ZnCu2Li (space group No. 225) by DFT-r2SCAN → electronic DOS in a window of about ±0.2 eV centered on the Fermi energy 0.275 states/eV per atom, Fermi velocity averaged over the Fermi surface 11.54 10⁵ m/s
CdAg2Y (space group No. 225), at the lattice parameters of MgAg2Cd by DFT-r2SCAN → electronic DOS in a window of about ±0.2 eV centered on the Fermi energy 0.566 states/eV per atom, Fermi velocity averaged over the Fermi surface 5.674 10⁵ m/s
B1 ZrC, 6 GPa by DFT-PBEsol → electronic DOS in a window of about ±0.2 eV centered on the Fermi energy 0.151 states/eV per atom, Fermi velocity averaged over the Fermi surface 5.610 10⁵ m/s, Drude plasma energy ħω_p averaged over directions 3.249 eV, orientationally averaged ρλ figure of merit 30.20 10⁻¹⁶ Ω m²
AuY (space group No. 221), at the lattice parameters of YCu by DFT-PBE → electronic DOS in a window of about ±0.2 eV centered on the Fermi energy 0.605 states/eV per atom, Fermi velocity averaged over the Fermi surface 6.195 10⁵ m/s
Al3Ag (space group No. 194), at the lattice parameters of IrAl3 by MS2 → electronic DOS in a window of about ±0.2 eV centered on the Fermi energy 0.401 states/eV per atom
TiZrNb2N4 (space group No. 99) by DFT-PBEsol → electronic DOS in a window of about ±0.2 eV centered on the Fermi energy 0.422 states/eV per atom, shear modulus (VRH average) 164.8 GPa, E_Hill 418.4 GPa, second-order elastic constant C11 534.7 GPa, second-order elastic constant C12 254.0 GPa, second-order elastic constant C13 126.6 GPa
HfTiCN (space group No. 123) by DFT (LDA) → electronic DOS in a window of about ±0.2 eV centered on the Fermi energy 0.279 states/eV per atom, Fermi velocity averaged over the Fermi surface 6.958 10⁵ m/s
Mo (space group No. 229) by DFT-PBE → electronic DOS in a window of about ±0.2 eV centered on the Fermi energy 0.615 states/eV per atom, Fermi velocity averaged over the Fermi surface 8.009 10⁵ m/s, Drude plasma energy ħω_p averaged over directions 8.586 eV, orientationally averaged ρλ figure of merit 6.017 10⁻¹⁶ Ω m² [measured: plasma energy 7.46 eV (Drude fit by eye to infrared optical constants); Mo (Im-3m): product of resistivity and mean free path 6.2 10⁻¹⁶ Ω m² (film, 295 K, by Fuchs' model, Fuchs-Sondheimer fit of resistivity against thickness)]
AlB2-type NbB2 (space group No. 191), +2% [11-20] uniaxial strain, lateral dimensions fixed by DFT-PBEsol → electronic DOS in a window of about ±0.2 eV centered on the Fermi energy 0.340 states/eV per atom, Fermi velocity averaged over the Fermi surface 8.058 10⁵ m/s, Drude plasma energy ħω_p averaged over directions 8.251 eV, orientationally averaged ρλ figure of merit 6.347 10⁻¹⁶ Ω m², energy difference ΔE with respect to the unstrained lattice 6.798 meV/atom, longitudinal stress in uniaxial tension (+) or compression (−) 11.63 GPa
IrAu (space group Pm-3m) by DFT-PBE → electronic DOS in a window of about ±0.2 eV centered on the Fermi energy 1.632 states/eV per atom, Fermi velocity averaged over the Fermi surface 3.513 10⁵ m/s
Al2V (space group No. 191) by DFT-PBE → electronic DOS in a window of about ±0.2 eV centered on the Fermi energy 0.968 states/eV per atom, Fermi velocity averaged over the Fermi surface 2.307 10⁵ m/s
TiMoN (space group I41md) by optB88-vdW → electronic DOS in a window of about ±0.2 eV centered on the Fermi energy 0.749 states/eV per atom
ZrNi2Al (space group Fm-3m), on the lattice of ZrNi2Ga by SCAN → electronic DOS in a window of about ±0.2 eV centered on the Fermi energy 0.741 states/eV per atom, Fermi velocity averaged over the Fermi surface 3.664 10⁵ m/s, largest on-site spin moment 0.000 Bohr magnetons
hcp Sc (space group P63/mmc) by DFT-PBEsol → electronic DOS in a window of about ±0.2 eV centered on the Fermi energy 1.935 states/eV per atom, Fermi velocity averaged over the Fermi surface 2.390 10⁵ m/s, shear modulus (VRH average) 34.23 GPa, E_Hill 85.73 GPa, second-order elastic constant C11 107.0 GPa, second-order elastic constant C12 39.26 GPa [measured: shear modulus 29.1 GPa (α, close-packed hexagonal, 300 K), Young's modulus 75.2 GPa (α, hcp, 300 K), C11 99.3 GPa (hcp, single crystal, 298 K), C12 45.7 GPa (α, hexagonal close-packed, single crystal, 293 K, adiabatic)]
AlB2-type ZrB2, 2.5 GPa by DFT-PBEsol → electronic DOS in a window of about ±0.2 eV centered on the Fermi energy 0.097 states/eV per atom, Drude plasma energy ħω_p averaged over directions 4.494 eV, in-plane Drude plasma frequency 4.566 eV, c-axis unscreened plasma energy 4.345 eV, orientationally averaged ρλ figure of merit 22.56 10⁻¹⁶ Ω m², resistivity–mean free path product in the basal plane 21.84 10⁻¹⁶ Ω m²
hexagonal WN (space group No. 187) by DFT-PBE → electronic DOS in a window of about ±0.2 eV centered on the Fermi energy 0.510 states/eV per atom, Fermi velocity averaged over the Fermi surface 7.106 10⁵ m/s, Drude plasma energy ħω_p averaged over directions 8.325 eV, in-plane Drude plasma frequency 8.102 eV, c-axis unscreened plasma energy 8.754 eV, orientationally averaged ρλ figure of merit 5.272 10⁻¹⁶ Ω m²